Calculations on PbMnF₆ [R-3] (in the PbReF₆ lattice) with r2SCAN meta-GGA (remark: doubtful: it relaxed to a cell whose proportions differ from the given one's by over 8%; without LO-TO splitting) yield a highest Γ-point phonon frequency of 593 1/cm.
With MACE-MPA-0 (machine-learned potential), we obtain for TiRuIr₆ [P4/mmm] an average volume per atom of 14 Å^3/atom.
With MS2, we obtain for CaMg2VO4 [Cmmm] (remark: not the ground state) an average DOS within approximately ±0.4 eV of the Fermi level of 0.094 states/eV per atom, a spin polarization near E_F of 97.91 % and a largest local spin magnetic moment μ_spin of 2.570 μ_B.
With DFT (PBEsol), we obtain for Sr₃PbTe₄ [P4/mmm] an elastic constant C13 of 9.81 GPa, an elastic constant C33 of 91.86 GPa, an elastic constant C44 of 12.85 GPa, a VRH Poisson's ratio of 0.258, a longitudinal sound velocity v_l (polycrystalline) of 3.407 km s⁻¹ and a polycrystalline transverse sound velocity of 1.946 km s⁻¹.
Calculations on Ti₃VC₂ [R-3m] with HSE06 hybrid DFT yield an average volume per atom of 12 Å^3/atom.
Calculations on Mg₂CdZn₃O₆ [P3m1] with HSE06 hybrid DFT yield a calculated electronic band gap of 3.0 eV.
With HSE06 hybrid DFT, we obtain for CaAg₂Ge [R-3m] a bulk modulus B of 43 GPa.
Calculations on Ga₄AlP₃As₂ [R3m] (+3% biaxial strain in (10-10), no Poisson relaxation) with GFN1-xTB (tight binding) yield an E_strain of 18.20 meV/atom and an average in-plane stress (σ_xx + σ_yy)/2 (tensile > 0) of 3.980 GPa.
With r2SCAN meta-GGA, we obtain for Ba₂AuAl₂ [R-3m] (remark: doubtful) an average DOS within approximately ±0.2 eV of the Fermi level of 0.880 states/eV per atom.
Calculations on Zr6Cr3IrPt2 [Cmmm] with DFT (PBEsol) (remark: doubtful: it relaxed to a cell whose proportions differ from the given one's by over 8%) yield a total magnetic moment per atom of 0.1 μ_B/atom.
With r2SCAN meta-GGA, we obtain for CuAgB₂S₂Se₂ [C2] a wavenumber of the lowest-lying optical phonon at the Brillouin zone centre (negative if imaginary) of 41.58 1/cm, a relative permittivity ε_r (electronic contribution, averaged over directions) of 8.059 and a direction-averaged n(0) of 2.839.
Calculations on RbKCaSnO4 [P2/m] (+3% biaxial strain in the (001) plane, other dimensions held) with r2SCAN meta-GGA yield a wavenumber of the lowest-lying optical phonon at the Brillouin zone centre (negative if imaginary) of 64.89 1/cm, a relative permittivity ε_r (electronic contribution, averaged over directions) of 3.441 and a direction-averaged n(0) of 1.855.
With DFT (PBEsol), we obtain for Mo₄InC₂As [P-6m2] a wavenumber of the lowest-lying optical phonon at the Brillouin zone centre (negative if imaginary) of 63.10 1/cm, an e-ph resistivity at 300 K (I ∥ ab) of 35.91 μΩ-cm, a phonon-limited electrical resistivity ρ_c at 300 K of 158.6 μΩ-cm, an electron-phonon coupling strength λ of 0.891 and an electron mean free path λ (300 K) of 2.298 nm.
Calculations on LaLuCo₂Si₂ [Imma] (+1.2% axial strain in the [100] direction) with PET-OMat-S (machine-learned potential) (remark: doubtful: it relaxed to a cell whose proportions differ from the given one's by over 8%) yield an average volume per atom of 18 Å^3/atom.
Calculations on Cs2ScInTe4 [C2] with r²SCAN+D3(BJ)-ATM yield a wavenumber of the lowest-lying optical phonon at the Brillouin zone centre (negative if imaginary) of 24.00 1/cm, a relative permittivity ε_r (electronic contribution, averaged over directions) of 4.753 and a direction-averaged n(0) of 2.180.
With OFR2, we obtain for In₃PSb₂ [I-4m2] a calculated electronic band gap of 0.0 eV.
Calculations on L11 PtCu ((11-20)-plane biaxial strain: +3%) with r2SCAN meta-GGA yield an average DOS within approximately ±0.2 eV of the Fermi level of 0.411 states/eV per atom, an average Fermi velocity of 7.944 10⁵ m/s, an E_strain of 27.44 meV/atom and an average in-plane stress (σ_xx + σ_yy)/2 (tensile > 0) of 10.28 GPa.
Calculations on Ti3In5 [Pmmm] with r2SCAN meta-GGA (remark: without LO-TO splitting) yield a highest Γ-point phonon frequency of 268 1/cm.
With r2SCAN meta-GGA, we obtain for GaAl₃N₃As [P3m1] ((0001)-plane biaxial strain: -1.6%) (remark: without LO-TO splitting) a highest Γ-point phonon frequency of 739 1/cm.
With PET-OMat-S (machine-learned potential), we obtain for HgZnCdSe₃ [Cc] (+2% axial strain in the [010] direction) an average volume per atom of 28 Å^3/atom.
Calculations on InAl₃SbAs₃ [Pm] with HSEsol yield a calculated minimum vertical band gap of 1.280 eV.
With SOGGA, we obtain for NaCa₂SbO [P4/mmm] an elastic constant C13 of 24.54 GPa, an elastic constant C33 of 110.6 GPa, an elastic constant C44 of 44.08 GPa, a VRH Poisson's ratio of 0.186, a longitudinal sound velocity v_l (polycrystalline) of 5.531 km s⁻¹ and a polycrystalline transverse sound velocity of 3.434 km s⁻¹.
Measurements on NiAl (Pm-3m) find a volume of 11.96 Å³/atom (diffraction). With DFT-LDA, we obtain for NiAl [P6₃/mmc] an average volume per atom of 13 Å^3/atom.
Calculations on Cd₂SnSiAs₄ [I-42m] with MACE-MPA-0 (machine-learned potential) yield a bulk modulus B of 54 GPa.
With PET-OMat-S (machine-learned potential), we obtain for MgZn2WN4 [I-42m] an average volume per atom of 13 Å^3/atom.
Calculations on Zn₃S₂Te [Imm2] with MS1 yield a ΔE_f of -0.6 eV per atom.
Calculations on Cd₂Hg₃Te₅ [R3m] ((0001)-plane biaxial strain: -3%) with r2SCAN meta-GGA yield a wavenumber of the lowest-lying optical phonon at the Brillouin zone centre (negative if imaginary) of 15.61 1/cm.
With DFT (PBEsol), we obtain for K₂Li₄PSb [Pmm2] a wavenumber of the lowest-lying optical phonon at the Brillouin zone centre (negative if imaginary) of 62.82 1/cm.
Calculations on NaTlSeTe [I212121] with SevenNet-0 (machine-learned potential) (remark: doubtful: it relaxed to a cell whose proportions differ from the given one's by over 8%; without LO-TO splitting) yield a highest Γ-point phonon frequency of 161 1/cm.
With DFT-LDA, we obtain for MoWGe₄ [Cmmm] an average DOS within approximately ±0.2 eV of the Fermi level of 0.274 states/eV per atom.
Calculations on BaMgCu2 [R3m] with HSE06 hybrid DFT yield a ΔE_f of 0.0 eV per atom.
With DFT (PBEsol), we obtain for BaLa₂Mn [R3m] an average volume per atom of 34 Å^3/atom.